{"compound": "RbCo2Se2", "space_group": "I4/mmm", "system": "(101) surface, 11.0 Å film", "method": "PBEsol", "surface energy [J/m²]": 0.6}
{"compound": "(100)-oriented Mg6CuZn surface", "space_group": "No. 139", "system": "4.4-Å-thick slab", "method": "HSE06", "density of states within about 0.2 eV of the Fermi level [states/eV per atom]": 0.429}
{"compound": "(10-10)-oriented BaLa2Se3 surface", "space_group": "No. 164", "system": "7.5-Å-thick slab", "method": "PET-MAD-S 1.6 (machine-learned potential)", "surface energy [J/m²]": 1.2}
{"compound": "(110)-oriented Hf5In3 surface", "space_group": "No. 123", "system": "6.5-Å-thick slab", "method": "r²SCAN+D3(BJ)", "work function [eV]": 4.0}
{"compound": "VWN2", "space_group": "No. 156", "system": "Ti dopant on a vanadium site (Ti_V) (site 3 of 3), site fraction 1/12", "method": "HSE06", "density of states within about 0.4 eV of the Fermi level [states/eV per atom]": 0.327}
{"compound": "CdZn3Se4", "space_group": "P-4m2", "system": "Sb substituting for Zn (site 1 of 2), 16.7% Sb", "method": "HSE06", "theoretical widest gap near the Fermi level [eV]": 0.831, "theoretical gap between filled and empty levels [eV]": 0.000, "experiment": "CdZn3Se4 (alloy, F-43m): band gap 2.46 eV (film, 15 K, photoluminescence)"}
{"compound": "(010)-oriented Rb2TiBr4I2 surface", "space_group": "No. 12", "system": "3.7-Å-thick slab", "method": "PET-OMAD-S (machine-learned potential)", "surface energy [J/m²]": 0.1}
{"compound": "Sn4Ge5Si7", "space_group": "No. 8", "system": "Pb dopant on a Si site (Pb_Si) (site 1 of 7), site fraction 1/14", "method": "OFR2", "density of states within about 0.4 eV of the Fermi level [states/eV per atom]": 0.085}
{"compound": "(11-20)-oriented AlSnS2 surface", "space_group": "No. 166", "system": "6.9-Å-thick slab", "method": "r2SCAN", "surface energy [J/m²]": 0.3}
{"compound": "Sb4STe5", "system": "free-standing 2D crystal", "method": "TASK", "remark": "doubtful", "ionization energy [eV]": 4.8}
{"compound": "Ni5Cu7", "space_group": "No. 156", "system": "Mn dopant on a Cu site (Mn_Cu) (site 6 of 7), 14.3% Mn-doped", "method": "r²SCAN+rVV10", "density of states within about 0.4 eV of the Fermi level [states/eV per atom]": 0.795, "spin polarisation near the Fermi level [%]": -53.61, "net spin moment of the cell [μB]": 6.434, "largest spin moment on one atom [μB]": 3.378}
{"compound": "TiCoNiCu", "space_group": "No. 216", "system": "Pt dopant on a Ni site (Pt_Ni), site fraction 1/8", "method": "PBEsol", "substitution energy [eV]": -0.6}
{"compound": "Ta3WO6", "space_group": "R3", "system": "Ti substituting for Ta (site 3 of 3), 1 in 12", "method": "r2SCAN", "remark": "doubtful: the cells may differ in a second way, such as a distortion that only some of them made, so their differences needn't come from the stated change", "density of states within about 0.4 eV of the Fermi level [states/eV per atom]": 0.397}
{"compound": "zeta′-Ag2Ga", "method": "HSE12s", "theoretical band gap [eV]": 0.0}
{"compound": "TaMo3S7Te", "space_group": "No. 156", "system": "neutral S vacancy (V_S) (site 1 of 7), relative to the pure elements, supercell of 36 atoms", "method": "HSE06", "remark": "doubtful: it includes the strain energy of another functional's geometry", "formation energy [eV]": 2.8}
{"compound": "In2SnMoO8", "space_group": "Cmmm", "method": "PET-MAD-S 1.6 (machine-learned potential)", "volume [Å³ per atom]": 12}
{"compound": "In6Ga2As5Sb3", "space_group": "No. 8", "system": "neutral Sb vacancy (V_Sb) (site 1 of 3), calculated in a cell of 32 atoms", "method": "r2SCAN", "remark": "doubtful: the moment doesn't fit the electron count, so bands are partly filled on this k-mesh", "net spin moment of the cell [μB]": 0.569, "largest spin moment on one atom [μB]": 0.101}
{"compound": "YAu2In", "space_group": "No. 194", "method": "HSE06", "density of states within about 0.2 eV of the Fermi level [states/eV per atom]": 0.412}
{"compound": "(010)-oriented Ti2N2O surface", "space_group": "No. 36", "system": "12.0-Å-thick slab", "method": "HSE06", "surface energy [J/m²]": 1.4}
{"compound": "Pb5CdSe3Te3", "space_group": "No. 156", "system": "S dopant on a Te site (S_Te) (site 3 of 3), site fraction 1/12", "method": "r2SCAN", "substitution energy [eV]": -0.2}
{"compound": "NiSi2", "space_group": "No. 225", "system": "neutral Ni vacancy (V_Ni), calculated in a cell of 24 atoms", "method": "r2SCAN", "mean outward shift of the defect site's first shell of neighbours [Å]": -0.076, "largest shift of a host atom [Å]": 0.152}
{"compound": "Ni3Cu", "space_group": "C2/m", "method": "r2SCAN", "density of states within about 0.4 eV of the Fermi level [states/eV per atom]": 1.016, "spin polarisation near the Fermi level [%]": -68.49, "largest spin moment on one atom [μB]": 0.798}
{"compound": "CrTi2ZrN4", "space_group": "No. 139", "system": "neutral Ti vacancy (V_Ti), calculated in a cell of 32 atoms", "method": "PBEsol", "density of states within about 0.4 eV of the Fermi level [states/eV per atom]": 0.408, "spin polarisation near the Fermi level [%]": 7.43, "net spin moment of the cell [μB]": 9.161, "largest spin moment on one atom [μB]": 1.970}
{"compound": "CsCl-type KF", "system": "O dopant on a F site (O_F), site fraction 1/16", "method": "ωB97X", "theoretical widest gap near the Fermi level [eV]": 5.225, "theoretical gap between filled and empty levels [eV]": 4.550, "net spin moment of the cell [μB]": 1, "largest spin moment on one atom [μB]": 0.772, "experiment": "undoped KF (Fm-3m): band gap 11.0 eV"}